formula  symmetry  system  expt.  method  volume [Å3/atom]
ThCuSi  P-6m2, No. 187  -  -  DFT-r2SCAN  20
greenockite (cadmium monosulfide)  -  -  volume 25.12 Å³/atom (diffraction)  DFT-r2SCAN  25
IrI₃F₂  P2/m, No. 10  nonmagnetic calculation  -  rev-vdW-DF2  25
CaNiF6  R-3  -  -  r2SCAN+U  13